Computed values

Q: What does GFN1-xTB (tight binding) give for CdPb4SeTe4 (R3m)?
A: The arithmetic mean of the Voigt and Reuss shear moduli is 23.28 GPa, the E_Hill is 63.25 GPa, the single-crystal elastic constant C11 is 104.6 GPa, the single-crystal elastic constant C12 is 51.94 GPa, the single-crystal elastic constant C13 is 65.44 GPa and the single-crystal elastic constant C33 is 94.23 GPa.

Q: What does HSE06@PBE give for ordered Al0.75Ga0.25N (Pm-3m)?
A: The calculated minimum direct band gap is 3.213 eV.
Measurements on Al0.75Ga0.25N (alloy, wurtzite, P63mc) find a band gap of 5.25 eV (film, 300 K, deep-UV photoluminescence).

Task: estimate the MACE-MPA-0 (machine-learned potential) result for RePb2LiO6 (Fm-3m).
Answer: arithmetic mean of the Voigt and Reuss shear moduli 25.39 GPa, E_Hill 68.79 GPa, single-crystal elastic constant C11 99.40 GPa, single-crystal elastic constant C12 68.78 GPa, single-crystal elastic constant C44 35.62 GPa and Poisson's ratio (Hill) 0.355

Task: estimate the GFN1-xTB (tight binding) result for zinc-blende SiGe (F-43m).
Answer: atomic volume 23.1 Å³ per atom

Task: estimate the DFT-PBE result for NiB (Pm-3m).
Answer: compression modulus 277 GPa

Task: estimate the GW (G₀W₀@LDA) result for Al2GaAsSb2 (Cm).
Answer: calculated bandgap energy 1.25 eV

Task: estimate the HSEsol result for BiKGe2O6 (I-42m) (with the lattice vectors of KBiHf2O6).
Answer: calculated bandgap energy 1.11 eV

Q: What does DFT-r2SCAN give for Na2CuMnF7 (Imma)?
A: The largest on-site spin moment is 3.770 μB.

Q: What does DFT (LDA) give for ordered GaTe0.5Se0.25S0.25 (P3m1) ((0001)-plane biaxial strain: +2.4%, cell clamped out of plane)?
A: The E_strain is 10.16 meV/atom and the average in-plane stress (tensile positive) is 2.505 GPa.

Q: What does DFT-PBE give for ordered KNaSi0.25Ge0.75As2 (C2) ((001) biaxial strain, ε = -1.2%)?
A: The unit cell dimension a is 9.316 Å, the lattice constant b is 12.77 Å, the cell length c is 9.616 Å, the density is 3.176 g/cc, the mean distance to the closest neighbouring atom is 2.755 Å and the min. As–1NN distance is 2.402 Å.

Task: estimate the PW91 result for TlCl (Pm-3m) (with the lattice vectors of TlBr).
Answer: calculated bandgap energy 2.38 eV
In experiments on unstrained TlCl (cubic, Pm-3m), the band gap is 3.2 eV.

Q: What does LAK give for Al4PAs3 (Pmm2)?
A: The atomic volume is 22.8 Å³ per atom.

Q: What does DFT-PBE give for Sc2InAlN4 (C2/m) (+4.5% shear strain between [010] and [100])?
A: The mean distance to the closest neighbouring atom is 2.142 Å, the min. N–1NN distance is 2.093 Å and the longest N bond length in the first coordination shell is 2.354 Å.

Task: estimate the DFT-PBEsol result for α-WO3 (P4/nmm) ((001) biaxial strain, ε = -1%).
Answer: average in-plane stress (tensile positive) -4.686 GPa

Task: estimate the rev-vdW-DF2 result for ordered MoSe0.25Te1.75 (P3m1) (-1% [1-100] uniaxial strain).
Answer: average transverse strain 0.210 %

Q: What does GLLB-SC give for HfZrSi2O8 (I-4m2) (at 10 GPa)?
A: The calculated minimum direct band gap is 8.942 eV.

Task: estimate the DFT-PBEsol result for HfRuN2 (P-6m2) (remark: doubtful).
Answer: mean Fermi velocity ⟨v_F⟩ 2.834 10⁵ m/s

Q: What does DFT-r2SCAN give for NiIr5Ge3Si3 (Imm2)?
A: The electronic DOS in a window of about ±0.4 eV centered on the Fermi energy is 0.346 states/eV per atom.

Q: What does DFT (LDA) give for ordered NbAs0.25P0.75 (Cm) (remark: doubtful)?
A: The electronic DOS in a window of about ±0.2 eV centered on the Fermi energy is 0.166 states/eV per atom.

Task: estimate the LAK result for HgPb2S2Te (I4mm) (remark: doubtful: it includes the strain energy of another functional's geometry).
Answer: enthalpy of formation -0.27 eV atom⁻¹

Task: estimate the DFT-PBEsol result for Cu4Pt (R-3m) ((0001) biaxial strain, ε = +1.5%).
Answer: atomic volume 12.6 Å³ per atom

Q: What does SCAN give for SnHfO4 (Cmmm)?
A: The atomic volume is 12.2 Å³ per atom.

Task: estimate the DFT-PBE result for Mg2PdAg (P4/mmm).
Answer: atomic volume 17.4 Å³ per atom

Task: estimate the r2SCAN+rVV10 result for Pd3Ir3GeSi2 (P-6) (remark: doubtful: it includes the strain energy of another functional's geometry).
Answer: enthalpy of formation -0.48 eV atom⁻¹

Q: What does DFT (LDA) give for HfSnS2Te2 (Pm)?
A: The electronic DOS in a window of about ±0.2 eV centered on the Fermi energy is 0.268 states/eV per atom.

Q: What does LDA (VWN) give for NiPdGeSi (Pmn21)?
A: The electronic DOS in a window of about ±0.2 eV centered on the Fermi energy is 0.280 states/eV per atom.

Task: estimate the PBE+D3(BJ) result for As2S3 (P-1).
Answer: atomic volume 23.6 Å³ per atom
Experiment gives it a volume of 24.42 Å³/atom (diffraction).

Task: estimate the DFT-PBEsol result for FeCo (Pmm2) ((001) biaxial strain, ε = -3%).
Answer: atomic volume 10.5 Å³ per atom
In experiments on unstrained FeCo (Pm-3m), the volume is 11.66 Å³/atom (diffraction).

Task: estimate the DFT-PBEsol result for Sb2O5 (P21/c) ((100)-plane biaxial strain: +1.6%, cell clamped out of plane) (remark: doubtful: this method may have relaxed the cell to another structure than the given one).
Answer: conduction-band effective mass 0.20 m₀

Q: What does WC give for PbBaBr6 (R-3m) (remark: without LO-TO splitting)?
A: The ω_max(Γ) is 168 cm-1.

Task: estimate the DFT (LDA) result for CoAuLa2Sb4 (P-4m2) ((001) biaxial strain, ε = +0.75%).
Answer: atomic volume 24.1 Å³ per atom

Task: estimate the PET-OMAD-S (machine-learned potential) result for HfTi3Si8 (Amm2) (remark: without LO-TO splitting).
Answer: ω_max(Γ) 459 cm-1